Computed values

1. AlV₃O₆F₂ (space group Pmm2), temperature: 300: HSE (remark: without scattering by spins) highest principal lattice thermal conductivity at 300 K from the Peierls–Boltzmann equation with the HSE06 hybrid functional 33.91 W/mK, orientation-averaged phonon thermal conductivity at 300 K excluding phonon-isotope scattering (BTE with the HSE06 hybrid functional) 20.46 W/mK, BTE-calculated a-axis lattice thermal conductivity κL at T = 300 K at the HSE06 level 22.18 W/mK, b-axis lattice thermal conductivity at 300 K (HSE06, phonon BTE) 33.91 W/mK, lattice thermal conductivity along the c axis at 300 K (BTE, HSE06) 5.24 W/mK
2. ZnGa₂SnN₄ (space group I4̄2m): r²SCAN volume per atom 12 Å³/atom
3. DyPaNi2B8 (space group Pmc21): r²SCAN (remark: 4f moments left out; the magnetic order is undecided) magnetic moment per atom 0.0 Bohr magnetons per atom
4. Y5Bi3O12 (space group I213): r²SCAN bulk modulus 133 GPa
5. Sr4GeSiB4O14 (space group P1): r²SCAN formation enthalpy -2.9 eV atom⁻¹
6. CuBS₂ (space group R3c): DD-RSH-CAM with spin-orbit coupling calculated electronic band gap 3.0 eV; vs observed: CuBS2 (I-42d): optical gap = 3.61 eV (at an unstated temperature, by diffuse reflectance, on a powder)
7. RaCu₂O₄ (space group P4/mnc): r2SCAN+U bulk modulus 60 GPa
8. Nd₄Ti₃O₁₂ (space group R3̄), temperature: 300: HSE lattice thermal conductivity along the c axis at 300 K (BTE, HSE06) 1.79 W/mK
9. Zr6MnFeCo9ZnSn6 (space group P1): r²SCAN (remark: the magnetic order is undecided) magnetic moment per atom 0.0 Bohr magnetons per atom
10. Ru₂B (space group P6₃/mmc): r²SCAN volume per atom 11 Å³/atom
11. BaNd₂PdO₅ (space group P4/mbm): r²SCAN r2SCAN-BTE κl ∥ a at 300 K 2.97 W/mK, lattice thermal conductivity along the b axis at 300 K (BTE, r2SCAN) 2.97 W/mK, c-axis lattice thermal conductivity at 300 K from the Boltzmann transport equation with r2SCAN 3.22 W/mK, phonon mean free path at 50% cumulative lattice thermal conductivity at 300 K (BTE, r2SCAN) 11.4 nm, average lattice thermal conductivity κL at 300 K without isotope scattering (Boltzmann transport equation, r2SCAN) 3.09 W/mK, four-phonon contribution to the total scattering rate of heat-carrying phonons at 300 K (BTE, r2SCAN) 10.4 %
12. magnesium aluminium oxide spinel, temperature: 300: Boltzmann equation in r2SCAN directionally averaged lattice thermal conductivity κL at 300 K from the r2SCAN phonon BTE 35.79 W/mK, smallest principal value of the lattice thermal conductivity tensor at 300 K from the Boltzmann transport equation with r²SCAN 35.79 W/mK, anisotropy factor κ_lat(max)/κ_lat(min) at T = 300 K from the BTE with the r2SCAN meta-GGA 1.00, mean fractional phonon linewidth at T = 300 K from r²SCAN Boltzmann transport calculations 0.77 %, coherence fraction κC/(κP + κC) at 300 K from r2SCAN BTE calculations 3.38 %; vs observed: thermal conductivity = 15 W/(m K) (ceramic)
13. CdVO₃ (space group Cmcm), temperature: 300: r2SCAN+U (remark: without scattering by spins) maximum directional κL at 300 K from the r2SCAN+U phonon Boltzmann transport equation 5.33 W/mK, κl,avg (300 K, isotopically pure, BTE, r²SCAN+U) 3.41 W/mK, lattice thermal conductivity along the a axis at 300 K from the Boltzmann transport equation with r2SCAN+U 2.67 W/mK, κ_lat,b (300 K, BTE, r²SCAN+U) 2.20 W/mK, κph ∥ c (300 K, BTE, r2SCAN with Hubbard U) 5.33 W/mK
14. SbSiTe3 (space group R-3), temperature: 600, bands: hse06, carriers: holes, doping: 19: perturbation theory (r2SCAN) electronic dielectric constant supplied to AMSET 15.7
15. Sc₂VC₂N (space group P6₃/mmc), spin-orbit: if heavy: r²SCAN electrical resistivity of a square nanowire 8 nm wide at 300 K (r2SCAN, with any SOC correction) 31.7 μΩ cm
16. Sr₂SiB₂O₇ (space group P4̄2₁m): r²SCAN shear modulus 85 GPa, modulus of elasticity 213 GPa
17. vanadium(II) oxide (VO) (space group Pmmn), temperature: 300: Boltzmann equation in r2SCAN+U mean phonon Γ/ω at 300 K (r2SCAN+U BTE) 0.55 %, off-diagonal share of the phonon thermal conductivity at 300 K in an r2SCAN+U BTE calculation 0.18 %
18. Cs₂NaSn₃Sb₃ (space group P3m1), temperature: 300: Boltzmann equation in r2SCAN+rVV10 directionally averaged lattice thermal conductivity κL at 300 K from the r2SCAN phonon BTE 1.07 W/mK, smallest principal value of the lattice thermal conductivity tensor at 300 K from the Boltzmann transport equation with r²SCAN 0.63 W/mK, anisotropy factor κ_lat(max)/κ_lat(min) at T = 300 K from the BTE with the r2SCAN meta-GGA 2.06, mean fractional phonon linewidth at T = 300 K from r²SCAN Boltzmann transport calculations 2.76 %, coherence fraction κC/(κP + κC) at 300 K from r2SCAN BTE calculations 7.53 %
19. Hf₄Pd₅Sn₄ (space group P4̄3m): r²SCAN calculated electronic band gap 0.0 eV
20. RbWN2 (space group Fd-3m): r²SCAN calculated electronic band gap 0.0 eV
21. NaMoO₂ (space group P1̄): r²SCAN formation enthalpy -1.9 eV atom⁻¹
22. CaY2Au6 (space group I4/mmm), (114) surface: r²SCAN surface energy γ 1.0 J/m²
23. Fe₂Rh₃Sn (space group Cmmm): r²SCAN formation enthalpy -0.3 eV atom⁻¹
24. NiIrSi (space group Pnma), (112) facet, spin-unpolarized: r²SCAN E_vac − EF 5.0 eV
25. magnesium silicon arsenide (MgSiAs₂) (space group P4₁2₁2), (100) facet: r²SCAN surface energy γ 0.5 J/m²
26. FePd₃ (space group Pmmn): phonons alone in PBEsol, with the spins held in order, at 300 K ρph(300 K) 5.45 μΩ cm, electronic mean free path ℓ (300 K, phonon scattering only) 43.2 nm
27. AgCu₂PSe₄ (space group Pmn2₁), temperature: 600, bands: hse06, carriers: holes, doping: 19: r2SCAN's bands fitted to HSE06's (with spin-orbit coupling) E_CBM − E_VBM of the bands used (HSE06+SOC) 1.32 eV
28. Ba₃Al₂TiO₄(BO₃)₂F₂ (space group Amm2): r²SCAN ion-clamped dielectric constant 3.43, min ω_opt(Γ) 82 1/cm, top of the phonon spectrum at Γ with the LO–TO correction applied 1361 1/cm, lowest polar transverse optical phonon frequency ωTO 82 1/cm, Δn(0) 2.37
29. WO3 (space group Pcc2), temperature: 300: r²SCAN c-axis lattice thermal conductivity at 300 K from the Boltzmann transport equation with r2SCAN 2.60 W/mK
30. BaLa₂O₄ (space group Fd3̄m): HSE volume per atom 20 Å³/atom
31. SrPb₄Se₅ (space group I4/m), temperature: 600, bands: hse06, carriers: electrons, doping: 19: perturbation theory (r2SCAN) electronic dielectric constant supplied to AMSET 12.9
32. hafnium tungstate (HfW₂O₈) (space group C2/m): HSE calculated minimum direct band gap 4.75 eV, ρ 5.98 g/cm^3, energy relative to competing phases 7 meV atom⁻¹